[hybrid DFT (HSE06)] BiSr2SbO4BrCl in Pm, at 2 GPa: atomic volume = 21.3 Å^3/atom
[hybrid DFT (HSE06)] CaSiF6 in R-3, +2% uniaxial strain along [0001]: calculated band gap E_g = 9.74 eV
[rVV10] CO2 in C2/c, at 3 GPa: atomic volume = 12.4 Å^3/atom; vs experiment: CO2 (Pa-3) at ambient pressure: volume 14.82 Å³/atom (150 K, diffraction)
[DFT-PBEsol] LuZnSbO in P4/nmm: formation enthalpy = -1.64 eV per atom
[DFT-PBEsol] Y3Sc3AsSe5 in Cm, on the lattice of Y3Sc3AsS5: DOS near E_F (about ±0.4 eV) = 0.421 states/eV per atom
[DFT-PBEsol] GaIn3Zn2Mg12 in P-6, +3% biaxial strain in the (10-10) plane: DOS near E_F (about ±0.4 eV) = 0.402 states/eV per atom, E_strained − E_unstrained = 8.714 meV atom⁻¹, mean in-plane stress σ_∥ (positive = tensile) = 1.993 GPa
[PET-OMAD-S (machine-learned potential)] InZnBa in P6_3/mmc: lowest ω_opt(Γ) (< 0 if imaginary) = 29.03 cm^-1
[HSE06+D3] Ga2IBr in C2/m: a-axis lattice constant = 8.924 Å, lattice constant b = 4.623 Å, unit cell dimension c = 14.34 Å, ρ = 4.016 g/cm^3, mean NN distance = 2.563 Å, conventional unit-cell parameter β = 104.5 degrees
[MS-PBEl] Zr7HfC4As in R3m: DOS near E_F (about ±0.4 eV) = 0.391 states/eV per atom
[PET-MAD-S 1.6 (machine-learned potential)] MgPdCs2Br6 in I4/mmm: G_Hill = 11.66 GPa, isotropic Young's modulus in the Voigt–Reuss–Hill (VRH) scheme = 28.86 GPa, elastic stiffness constant C11 = 42.20 GPa, elastic stiffness constant C12 = 15.45 GPa, elastic stiffness constant C13 = 7.55 GPa, elastic stiffness constant C33 = 26.34 GPa
[PBEsol+DMFT] CuRh5Os2 in I4/mmm, on the lattice of Fe2Rh5Cu: largest long-lived d-shell local moment in the paramagnetic state = 0.085 μ_B, instantaneous d-shell moment (maximum over sites) = 1.290 μ_B, quasiparticle mass renormalisation = 1.084
[DFT-PBEsol] BeCdZnSe3 in Imm2, -2.4% uniaxial strain along [010]: atomic volume = 21.9 Å^3/atom